beta-GaTe, 2D form, 2 layers by r2SCAN => electron affinity 3.93 eV
beta-ZnP2, (001) facet, 7.4 Å film by PBE => electron affinity 4.78 eV
Zn5SeTe4 (R3m, #160), (11-20) facet, 4.2 Å film by r2SCAN => electron affinity 2.81 eV
Si2N2O (Cmc2_1, #36), (010) facet, 5.5 Å film by PBEsol => electron affinity 3.84 eV
HgNa2O2 (I4/mmm, #139), (100) facet, 3.5 Å film by HSE06@PBE => electron affinity 1.30 eV
cubic InP (F-43m, #216), (110) facet, 16.6 Å film by PBE => electron affinity 4.12 eV; vs lab value: electron affinity = 4.4 eV ((110) face, derived from the photoelectric threshold)
Pt2SnS6 (C2/m, #12), 2D form, 2 layers by r2SCAN+rVV10 => electron affinity 4.87 eV
CdZnTe2 (Cm), (010) surface, 6.6 Å film by PBEsol => electron affinity 3.68 eV
AlGa3N4 (Cm, #8), (010) facet, 6.3 Å film by LDA => electron affinity 3.97 eV
Sn4PbSeTe4 (I4mm, #107), (100) facet, 9.0 Å film by PBE => electron affinity 4.01 eV
Ga2TeSe (P3m1, #156), 2D form, 3 layers by r2SCAN (remark: doubtful) => electron affinity 3.71 eV
beta-AlGaO3, (100) facet, 11.8 Å film by PBE => electron affinity 3.85 eV